TASK run on tetragonal Ba2MgTe2Cl2 (space group I4/mmm, tetragonal) finished: hole conductivity effective mass (directional harmonic mean) = 0.536 m_e
r²SCAN run on hexagonal PtAg5 (space group P-6m2, hexagonal) finished: mean atomic volume = 16.8 Å³/atom
r²SCAN+rVV10 run on tetragonal ordered Pd3AuMg1.5Cd0.5 (space group I4mm, tetragonal) finished: mean atomic volume = 15.9 Å³/atom
HSE run on tetragonal ordered Cd0.25Zn0.75Se (space group P-4m2, tetragonal), +0.75% isotropic strain within the (110) plane finished: strain along the (110) plane normal = -0.922 %
DFT-LDA run on cubic AuSnBi (space group F-43m, cubic) finished: lowest zone-centre optic mode frequency (negative when imaginary) = 92.67 1/cm
r²SCAN run on tetragonal SbSO (space group I4/mmm, tetragonal), -2% strain applied along the [110] axis finished: lowest zone-centre optic mode frequency (negative when imaginary) = -97.62 1/cm
MACE-MPA-0 (machine-learned potential) run on orthorhombic Al4AsBi3 (space group Pmm2, orthorhombic) finished: mean atomic volume = 30.4 Å³/atom
EAM (force field) run on cubic MgZrNi2 (space group Fm-3m, cubic), under +2.25% shear between [001] and [110] finished: lowest zone-centre optic mode frequency (negative when imaginary) = 161.2 1/cm
GGA-PBEsol run on monoclinic KRbLaAsSe4 (space group P2/m, monoclinic) finished: hole conductivity effective mass (directional harmonic mean) = 0.671 m_e, G_VRH = 20.08 GPa, Young's modulus (Voigt–Reuss–Hill average) = 51.10 GPa, Poisson's ratio (Hill) = 0.272, polycrystalline longitudinal sound velocity = 3.745 km s⁻¹
mBEEF run on monoclinic Cd3Ga3Sb3Se2S (space group Cm, monoclinic) (remark: doubtful: it includes the strain energy of another functional's geometry) finished: excess enthalpy over a mechanical mixture of R3m CdGaSbSe and R3m CdGaSbS = 1.072 meV/atom
HSE06+D3 run on trigonal S (sulphur) (space group P3_221, trigonal), +1.5% strain applied along the [0001] axis finished: mean atomic volume = 27.1 Å³/atom [experiment: unstrained S (Fddd): volume = 26.15 Å³/atom (293 K, diffraction)]
SCAN run on orthorhombic Ta2Nb2CN3 (space group Pmm2, orthorhombic) (remark: doubtful: it includes the strain energy of another functional's geometry) finished: ΔHf = -1.07 eV per atom
PET-OMat-S (machine-learned potential) run on cubic titanium(IV) sulfide finished: lowest zone-centre optic mode frequency (negative when imaginary) = -77.45 1/cm
r²SCAN run on monoclinic ordered NbAs0.5P0.5 (space group Pc, monoclinic), under +5.4% shear between [100] and [010] finished: mean nearest-neighbor separation = 2.563 Å, shortest Nb–X distance (X in the first shell) = 2.545 Å, longest Nb–X distance (X = first-shell neighbor) = 2.621 Å
r²SCAN+SOC run on tetragonal AuCu5Sn2 (space group I4/mmm, tetragonal) finished: mean atomic volume = 14.9 Å³/atom
MACE-MPA-0 (machine-learned potential) run on CsMgZn3P3 (space group Pmm2) finished: G_VRH = 17.75 GPa, Young's modulus (Voigt–Reuss–Hill average) = 44.77 GPa, Poisson's ratio (Hill) = 0.261, polycrystalline longitudinal sound velocity = 3.683 km s⁻¹, shear sound speed (polycrystalline) = 2.093 km s⁻¹, Debye temperature (elastic) = 244.1 K
r²SCAN run on orthorhombic Ti2Cd (space group Fmmm, orthorhombic) finished: density of states within about 0.4 eV of the Fermi energy = 0.679 states/eV per atom
r²SCAN run on orthorhombic Ca2Sn3 (space group Immm, orthorhombic) finished: ΔHf = -0.54 eV per atom
OFR2 run on Si2GeC (space group P-4m2) finished: mean atomic volume = 15.1 Å³/atom
GGA-PBEsol run on ZrTa2W3 (space group P4/mmm) finished: basal-plane ρλ = 5.087 10⁻¹⁶ Ω m², out-of-plane (c-axis) ρλ product = 10.67 10⁻¹⁶ Ω m², Poisson's ratio (Hill) = 0.372, polycrystalline longitudinal sound velocity = 4.322 km s⁻¹, shear sound speed (polycrystalline) = 1.951 km s⁻¹, Debye temperature (elastic) = 254.4 K
BEEF-vdW run on trigonal HfZr2S4Se2 (space group P-3m1, trigonal) finished: ΔHf = -1.54 eV per atom
r²SCAN run on YScN2 (space group Pmmn), -0.75% biaxial strain in the (001) plane finished: mean atomic volume = 12.9 Å³/atom
rVV10 run on h-boron nitride (space group P6_3/mmc, hexagonal), +1.5% strain applied along the [1-100] axis finished: calculated energy band gap = 4.05 eV [experiment: unstrained BN (hexagonal, P63/mmc): band gap = 5.97 eV (bulk)]
r²SCAN run on NbPtCu4 (space group F-43m), +0.8% biaxial strain in the (110) plane finished: ρ = 11.57 g cm⁻³, mean nearest-neighbor separation = 2.519 Å, shortest Pt–X distance (X in the first shell) = 2.793 Å, longest Pt–X distance (X = first-shell neighbor) = 2.954 Å, strain along the (110) plane normal = -0.682 %